Calculated properties

formula & space group & case & functional & remark & result & experiment \\
\hline
Nb2Si & I4/mcm & - & r²SCAN+rVV10 & - & volume 16.2 Å³ per atom & - \\
tetragonal ScTiAs & I4/mmm & ISPIN = 1 & r2SCAN & - & density 5.21 g/cm³; cohesive energy 4.96 eV/atom; states at Fermi level 0.925 per eV per atom & - \\
orthorhombic SrLaGa$_{3}$ & Cmcm & - & r²SCAN+rVV10 & - & shear modulus 38 GPa; Young's modulus 90 GPa & - \\
rhombohedral Fe$_{4}$Ni & R-3m & (01-15) face & r2SCAN & - & work function 4.85 eV & - \\
orthorhombic Ba$_{3}$Pd$_{2}$Cu & Pnma & - & r²SCAN+rVV10 & - & volume 30.4 Å³ per atom & - \\
hexagonal Nb$_{36}$PtGa$_{17}$C$_{18}$ & P-6m2 & - & r2SCAN & - & net magnetic moment 0.00 μB per atom & - \\
Cu10Hg3Cd2Sn5S20 & C2 & - & the study of doping limits (r²SCAN, against HSE06's band edges) & - & n-type doping limit below the conduction-band bottom 0.10 eV; p-type doping limit above the valence-band top 0.19 eV & - \\
tetragonal Zr$_{4}$TiSiSb$_{2}$ & I4/mcm & - & r2SCAN & - & shear modulus 66 GPa; Young's modulus 170 GPa & - \\
triclinic MgSb$_{4}$O$_{8}$ & P1 & - & r2SCAN & - & bulk modulus 26 GPa & - \\
rhombohedral NaLuTe$_{2}$ & R-3m & - & r²SCAN+rVV10 & - & formation energy -1.50 eV per atom & - \\
cubic EuH & Fm-3m & (111) face & r2SCAN & - & adsorption energy of whole H2 in r2SCAN -0.21 eV & - \\
orthorhombic CoMoTeO$_{6}$ & P2$_{1}$2$_{1}$2 & - & r²SCAN+U+rVV10 & - & largest atomic moment 2.61 μB; magnetisation 0.00 T; lead of parallel spins over the best other order -12 meV per magnetic atom & ordered moment = 3.59 μB (for Co, 2 K, powder neutron diffraction) \\
In3AlO6 & Ia-3 & ion: Cu, by: interstitial, directions: 1 & a learned potential (on structures that it relaxed and DFT didn't) & - & migration barrier for interstitial Cu along the easiest path, by a learned potential 0.827 eV & - \\
Nd3NSe3 & Pnma & - & G0W0 from r²SCAN & 4f levels left out & least direct gap by G0W0 from r2SCAN 2.14 eV; excess of the least direct gap over the band gap by G0W0 from r2SCAN 0.00 eV & - \\
cubic ZrSi & Fm-3m & - & r2SCAN & - & density 5.03 g/cm³; cohesive energy 5.93 eV/atom; states at Fermi level 0.197 per eV per atom & ZrSi (phase not stated): density = 5.65 g/cm³ (X-ray density) \\
hexagonal ErRhIn & P-62m & elements: metals & LDA & - & energy of the cheapest swap of two unlike atoms 1.29 eV & - \\
HfZr4N4 & I4/m & (001) surface & r2SCAN & - & work function 2.73 eV & - \\
Mn2FeB2 & P4/mbm & (201) surface & r2SCAN & - & adsorption energy of O by r2SCAN -1.224 eV & - \\
monoclinic Sb$_{4}$Te$_{3}$Se$_{3}$ & Cm & - & HSE06 & - & calculated band gap 0.31 eV & Sb2Se1.5Te1.5 (alloy): optical gap = 0.09 eV (optical properties) \\
tetragonal Ta$_{4}$Fe$_{4}$Si$_{7}$ & I4/mmm & (301) face & r2SCAN & - & surface energy 2.29 J/m² & - \\
SrCu2O2 & I41/amd & - & PBEsol & - & formation energy -1.40 eV per atom & - \\
cubic Ti$_{3}$Ga$_{2}$N & P4$_{1}$32 & beryllium interstitial defect & r2SCAN & - & binding energy of one added Be atom -2.42 eV; volume that one added Be atom takes up 10.5 Å³; change of the cell's net moment with one Be atom added 0.00 μB & - \\
cubic perovskite BaNbO3 & Pm-3m & (100) surface & PET-MAD, on structures that it relaxed and DFT didn't & on the BaO side of (100), with the saddle 1.09 eV below the gas & barrier to splitting gaseous H2O by a learned potential, which relaxed the structures 0.00 eV & - \\
hexagonal NdPt$_{3}$Ga$_{2}$ & P6/mmm & (20-21) face & r2SCAN & - & work function 4.09 eV & - \\